## TiSe2O6 (space group P21/c), +0.8% biaxial strain in the (001) plane
MACE-MPA-0 (machine-learned potential) results
volume: 15.3 Å³/atom
measured: unstrained TiSe2O6 (P21/c): volume 13.75 Å³/atom (diffraction)

## SnGe (space group F-43m)
SevenNet-l3i5 (machine-learned potential) results
volume: 28.9 Å³/atom

## BNiZr (space group No. 59)
DFT (PBE) results
net magnetic moment: 0.00 μB/atom

## LiOsO3 (space group R-3c), +1.5% biaxial strain in the (0001) plane
LAK results
volume: 10.2 Å³/atom

## SSeSn (space group No. 164)
PBE+D3(BJ) results
shear modulus (Hill average): 21.34 GPa
Young's modulus (Hill average): 53.18 GPa
elastic constant C11: 113.7 GPa
elastic constant C12: 31.64 GPa
elastic constant C13: 15.54 GPa

## Hf<sub>4</sub>SiZn (space group No. 97), ε = +2% along [110], all other strain components zero
DFT (PBE) results
mean distance to the nearest neighbour: 2.776 Å
shortest distance from Zn to its first shell of neighbours: 2.629 Å
longest distance from Zn to its first shell of neighbours: 2.862 Å

## CdSe<sub>3</sub>Zn<sub>2</sub> (space group No. 156), +1.5% [11-20] uniaxial strain
r2SCAN meta-GGA results
lattice constant a: 4.092 Å
lattice constant c: 20.32 Å
density: 5.352 g/cm³
mean distance to the nearest neighbour: 2.485 Å
shortest distance from Cd to its first shell of neighbours: 2.605 Å
longest distance from Cd to its first shell of neighbours: 2.644 Å

## LiMg<sub>2</sub>Sn (space group No. 8), [100]–[010] shear strain: +3%
DFT (PBE) results
density of states within about 0.2 eV of the Fermi level: 0.330 states/eV per atom
mean Fermi velocity: 8.963 10⁵ m/s

## ordered Cd<sub>0.5</sub>Zn<sub>0.5</sub>O (space group No. 160), under biaxial strain of +3% in the (10-10) plane
PET-MAD-S 1.6 (machine-learned potential) results
remark: without LO-TO splitting
highest zone-center phonon frequency: 533 cm-1

## Al<sub>2</sub>As<sub>2</sub>Na (space group No. 166)
r²SCAN+rVV10 results
density of states within about 0.2 eV of the Fermi level: 0.174 states/eV per atom

## ordered Hf<sub>0.25</sub>Zr<sub>0.75</sub> (space group No. 187)
DFT (PBEsol) results
formation energy: 0.00 eV/atom

## Hg<sub>2</sub>MgSeTe<sub>2</sub> (space group No. 119)
DFT (PBE) results
volume: 34.0 Å³/atom

## SnZn2S3 (space group P3m1)
GLLB-SC results
mean electron effective mass: 0.71 m_e

## ordered In<sub>0.5</sub>Ga<sub>0.5</sub>As<sub>0.5</sub>Sb<sub>0.5</sub> (space group No. 6)
PET-OMAD-S (machine-learned potential) results
volume: 28.4 Å³/atom

## ordered Na<sub>2</sub>AuSb<sub>0.5</sub>As<sub>0.5</sub> (space group No. 38)
PET-MAD-S 1.6 (machine-learned potential) results
lowest optical phonon at the zone centre (negative if imaginary): 45.69 cm⁻¹

## BaAl2ZrO6 (space group P4/mmm)
PW91 results
remark: doubtful: it includes the strain energy of another functional's geometry
formation energy: -3.00 eV/atom

## BiCl<sub>2</sub>CuTe (space group No. 63)
rev-vdW-DF2 results
formation energy: -0.57 eV/atom

## FeSb<sub>2</sub> (space group No. 140)
r2SCAN meta-GGA results
net magnetic moment: 0.00 μB/atom

## ordered Hf<sub>0.25</sub>Zr<sub>0.75</sub>O<sub>2</sub> (space group No. 115), +2.4% [110] uniaxial strain
GLLB-SC results
remark: doubtful
hole mass (harmonic mean over directions): 1.672 m_e

## Co<sub>2</sub>O<sub>4</sub>PdPt (space group No. 12), under biaxial strain of +1% in the (010) plane
vdW-DF-cx results
density of states within about 0.2 eV of the Fermi level: 0.202 states/eV per atom

## rock-salt BaS (space group No. 225)
HSE06 hybrid DFT results
calculated smallest direct gap: 3.322 eV
measured: smallest direct gap 3.94 eV (NaCl structure, 2 K, at X)

## CeLa<sub>3</sub>O<sub>4</sub> (space group No. 38), P = 15 GPa
HSE06 hybrid DFT results
net magnetic moment: 0.62 μB/atom

## GeO<sub>4</sub>Zr (space group No. 166), cell parameters taken from HfZrO<sub>4</sub>
DFT (PBEsol) results
hole mass (harmonic mean over directions): 1.000 m_e

## CSi<sub>7</sub> (space group No. 215)
DFT-LDA results
volume: 16.7 Å³/atom